Simulation summary

* 2H-molybdenum diselenide: HSEsol volume 20.3 Å3/atom
* Ru2VSi (Fm-3m): SCAN volume 12.7 Å3/atom
* TmAu3 (Pmmn): rVV10 volume 20.2 Å3/atom; vs experimental value: volume 18.83 Å³/atom (diffraction)
* NaLiHSiB3O8 (P21/c): PBE volume 10.3 Å3/atom; vs experimental value: volume 9.90 Å³/atom (298 K, diffraction)
* NaInSe2 (R-3m): HSE06 volume 24.1 Å3/atom; vs experimental value: volume 23.79 Å³/atom (diffraction)
* Rb2CuCl4 (Cmce): vdW-DF3-opt2 volume 27.3 Å3/atom; vs experimental value: volume 28.70 Å³/atom (diffraction)
* cubic Laves phase Cr₂Nb: r²SCANh volume 13.6 Å3/atom; vs experimental value: volume 14.13 Å³/atom (diffraction)
* beta-Mo₂Bi₂O₉: LDA volume 14.0 Å3/atom; vs experimental value: volume 14.81 Å³/atom (diffraction)
* In₂Li₂SiS₆ (Cc): PBE volume 22.9 Å3/atom; vs experimental value: volume 21.87 Å³/atom (296 K, diffraction)
* CuBaTeF (P4/nmm): PBEsol volume 22.0 Å3/atom
* SrIn2O4 (Pnma): HSE06+D3 volume 12.9 Å3/atom; vs experimental value: volume 13.10 Å³/atom (diffraction)
* pyrite-type platinum diantimonide (Pa3̄): PBE+D3 volume 22.6 Å3/atom; vs experimental value: volume 22.28 Å³/atom (diffraction)
* MoPt2-type Pt₂V (Immm): vdW-DF-cx volume 14.3 Å3/atom; vs experimental value: volume 14.39 Å³/atom (diffraction)
* BiVO2(SeO3)2 (P21/c): vdW-DF3-opt2 volume 13.7 Å3/atom; vs experimental value: volume 13.71 Å³/atom (293 K, diffraction)
* Ni3TeO6 (R3): revPBE volume 10.9 Å3/atom; vs experimental value: volume 10.37 Å³/atom (292 K, diffraction)
* L12 SnPd₃: HSE06+D3 volume 15.2 Å3/atom; vs experimental value: volume 15.61 Å³/atom (diffraction)